Computed values

When ordered ReSe1.5Te0.5 (#156) is calculated with PBE+D3(BJ) (remark: doubtful), the lattice parameter c is 12.85 Å. We ran GGA-PBE on Co5GaY5 (#63) and found that its volume per atom is 19.2 Å^3/atom. Measurements on Co5GaY5 (Cmcm) find a volume of 19.80 Å³/atom (diffraction). When In6Te7 (#11) is calculated with GGA-PBE (remark: doubtful: it includes the strain energy of another functional's geometry), the formation enthalpy is -0.24 eV per atom. We ran LDA+U on Eu3O4Sr (#221) and found that its magnetization M is 2.62 Bohr magnetons per atom. We ran GGA-PBEsol on Li2TaNbO6 (R3) (+3% shear strain between [1-100] and [11-20]) and found that its directionally averaged hole effective mass (harmonic mean) is 1.950 m₀, its strain energy is 2.357 meV per atom and its shearing stress (τ) is 2.423 GPa. We ran GGA-PBE on Ir2O8RuTi (#47) (+2% biaxial strain in the (001) plane) and found that its unit cell dimension a is 3.180 Å, its b lattice parameter is 6.576 Å, its lattice parameter c is 6.386 Å, its crystal density is 8.223 g/cc, its avg. NN distance rNN is 1.993 Å and its shortest Ru nearest-neighbour distance is 2.005 Å. When ordered Ga0.75Al0.25As (#8) (+1% biaxial strain in the (001) plane, other dimensions held) is calculated with GFN1-xTB (tight binding), the lowest optical phonon frequency at Γ (imaginary shown as negative) is 47.77 cm^-1. We ran LDA (VWN) on O3Pb2SSr2 (#42) and found that its effective mass of electrons is 0.32 m₀.